Calculated properties

DFT-r2SCAN gives cubic Fr2NiF6 (Fm-3m, cubic) (+1.5% biaxial strain in the (001) plane, other dimensions held) a calculated Eg^dir of 2.439 eV.
evGW0@r2SCAN predicts that rhombohedral HfZr3O8 (R-3m, rhombohedral) has a calculated Eg^dir of 5.521 eV.
B3LYP gives monoclinic C4O2Te4 (P21/c, monoclinic) a calculated Eg^dir of 2.743 eV.
vdW-DF-cx gives orthorhombic CaPb2Hf3O9 (Cmmm, orthorhombic) a calculated Eg^dir of 3.109 eV.
r2SCAN+D3(BJ) predicts that C2Cl4N3P (Cmcm) (+1.5% biaxial strain in the (010) plane, other dimensions held) has a calculated Eg^dir of 4.008 eV.
HISS gives monoclinic Ag4SnSiS6 (Cm, monoclinic) (+4.5% shear strain between [100] and [010]) a calculated Eg^dir of 1.655 eV, an energy difference ΔE with respect to the unstrained lattice of 2.538 meV/atom and a shear component of the stress tensor of 0.791 GPa.
HSE06+D3(BJ) gives monoclinic C5H4N2O2 (P21/m, monoclinic) (at 4 GPa) a calculated Eg^dir of 4.189 eV.
DFT-HSE06 predicts that orthorhombic Zn4SnTe5 (Imm2, orthorhombic) has a calculated Eg^dir of 1.837 eV.
vdW-DF-C09 gives monoclinic Lu2Si2Se7 (C2/m, monoclinic) a calculated Eg^dir of 1.181 eV.
DD-r2SCANH predicts that rhombohedral CaTl2Se2O8 (R-3m, rhombohedral) has a calculated Eg^dir of 6.969 eV.
DFT-r2SCAN gives cubic SrTiO3 a calculated Eg^dir of 2.795 eV. Experimentally, it has a smallest direct gap of 3.75 eV (cubic perovskite).
HISS predicts that cubic NaNbO3 (Pm-3m, cubic) has a calculated Eg^dir of 4.599 eV. Experiment gives NaNbO3 (Pbcm) a smallest direct gap of 4.45 eV (295 K, spectroscopic ellipsometry).
DFT-HSE06 predicts that tetragonal Mg2GeO4 (I-42d, tetragonal) (+1.5% biaxial strain in the (001) plane) has a calculated Eg^dir of 5.111 eV, an energy difference ΔE with respect to the unstrained lattice of 2.177 meV/atom and an average in-plane stress (tensile positive) of 2.067 GPa. When Mg2GeO4 (spinel, Fd-3m) is measured, the optical gap is 5.1 eV (film, spectroscopic ellipsometry).
DSH gives triclinic C16H20S2 (P-1, triclinic) a calculated Eg^dir of 4.686 eV.
DD-RSH-CAM gives orthorhombic Cd3MgS2Te2 (Pmm2, orthorhombic) (-0.8% biaxial strain in the (100) plane) a calculated Eg^dir of 1.853 eV.
GW (G₀W₀@PBE) gives monoclinic TaNbO5 (Pm, monoclinic) a calculated Eg^dir of 3.661 eV.